DFT results

Crystal & Space group & Theory & Remark & Formation energy from the elements [eV/atom] & expt. \\
\hline
NaLi$_7$HfO$_6$ & P1 & GGA-PBE & - & -2.16 & - \\
Rb2Se3 & Cmc21 & GGA-PBE & doubtful: it includes the strain energy of another functional's geometry & -0.79 & - \\
B$_2$NP & R3m & PET-OMAD-S (machine-learned potential) & - & -0.38 & - \\
alpha-ThSi2-type SrSi$_2$ & - & r²SCAN & doubtful: it includes the strain energy of another functional's geometry & -0.41 & formation enthalpy -120.9 kJ/mol, or -0.4177 eV/atom (298 K, Knudsen effusion mass spectrometry and weight loss) \\